Q: What does DFT (r2SCAN) give for Tl2TeO3 (P-3m1)?
A: The mean atomic volume is 23.7 Å³ per atom.
When Tl2TeO3 (Pban) is measured, the volume is 20.17 Å³/atom (298 K, diffraction).

Task: estimate the DFT (r2SCAN) result for LaPdSiH (#129).
Answer: mean atomic volume 17.3 Å³ per atom

Task: estimate the DFT (PBEsol) result for Ca2IrH6 (#225).
Answer: density 5.03 g/cm^3 and N(E_F) 0.15 per eV per atom

Q: What does DFT (r2SCAN) give for TiAsTe (#71)?
A: The density is 6.83 g/cm^3, the E_compound − E_competing phases is 14 meV/atom, the cohesive energy (E_coh) is 4.03 eV per atom and the N(E_F) is 0.12 per eV per atom.

Q: What does hybrid DFT (HSE06) give for CuInGe2P4 (I-4)?
A: The computed minimum direct band gap is 1.61 eV.

Q: What does hybrid DFT (HSE06) give for LaInS2 (#166)?
A: The computed energy gap is 1.97 eV.

Task: estimate the DFT (r2SCAN) result for KHoTi2O6 (#31).
Answer: ΔE_f -3.29 eV per atom

Q: What does r2SCAN+rVV10 give for RbHS (P4/nmm)?
A: The mean atomic volume is 22.7 Å³ per atom.

Task: estimate the DFT (r2SCAN) result for Mg3Ag2Sn3 (#44).
Answer: net magnetization 0.00 Bohr magnetons per atom

Task: estimate the hybrid DFT (HSE06) result for Cs2AuBi (#63).
Answer: computed minimum direct band gap 1.51 eV

Q: What does HSE06+D3 give for SnS2 (#12)?
A: The net magnetization is 0.00 Bohr magnetons per atom.

Q: What does r2SCAN+rVV10, averaged at 300 K give for Tl2HfCl6 (#225)?
A: The average hole effective mass is 1.52 m_e.

Task: estimate the r2SCAN+rVV10 result for Cd2SeCl2 (#156).
Answer: conduction-band effective mass 0.25 m_e

Task: estimate the Boltzmann equation in r2SCAN result for 2H-CuInO2 (temperature: 300).
Answer: orientationally averaged κ_lat at 300 K from r2SCAN 29.7 W/m-K

Q: What does r2SCAN+rVV10 give for K2S5 (P212121)?
A: The ΔE_f is -0.72 eV per atom.
Experimentally, it has a formation enthalpy of -469 kJ/mol, or -0.6944 eV/atom (powder, 298.15 K, National Bureau of Standards selected value from evaluated thermochemical measurements).

Q: What does DFT (r2SCAN) give for BaLaIn2 (#123)?
A: The net magnetization is 0.00 Bohr magnetons per atom.

Task: estimate the r2SCAN+rVV10 result for TlLu(SO4)2 (#148).
Answer: mean atomic volume 14.3 Å³ per atom

Task: estimate the PBEsol, at 300 K with vibrations result for anti-Th3P4-type La4Sb3.
Answer: atomic volume at 300 K with phonon contributions (PBEsol) 31.59 Å³ per atom
Measurements on La4Sb3 (I-43d) find a volume of 31.89 Å³/atom (diffraction).

Task: estimate the DFT (r2SCAN) result for KAg2VO4 (#121).
Answer: net magnetization 0.00 Bohr magnetons per atom

Task: estimate the r2SCAN+rVV10 result for RbBi2Br7 (#2).
Answer: density 5.05 g/cm^3, E_compound − E_competing phases 6 meV/atom and cohesive energy (E_coh) 2.70 eV per atom

Q: What does linear response in PBEsol give for BaZnIn3 (#107)?
A: The total EPC strength is 0.41.

Task: estimate the PBEsol, harmonic result for AcPdH3 (#221).
Answer: PBEsol frequency of the lowest zone-center optical mode (imaginary given as negative) 58 cm-1, highest Γ-point phonon frequency without LO-TO splitting (PBEsol) 842 cm-1, PBEsol frequency of the softest cell-doubling mode (negative values denote imaginary modes) 59 cm-1, PBEsol minimum phonon frequency ω_min (negative if imaginary, otherwise set to 0) 0 cm-1, highest phonon frequency calculated with PBEsol 952 cm-1 and ⟨ω_ph⟩ from PBEsol 459 cm-1

Q: What does DFT (r2SCAN) give for AuSbI4 (#12)?
A: The net magnetization is 0.00 Bohr magnetons per atom.

Task: estimate the hybrid DFT (HSE06) result for Cs2PbF4 (#41).
Answer: computed minimum direct band gap 5.07 eV and computed band gap including spin-orbit coupling 4.33 eV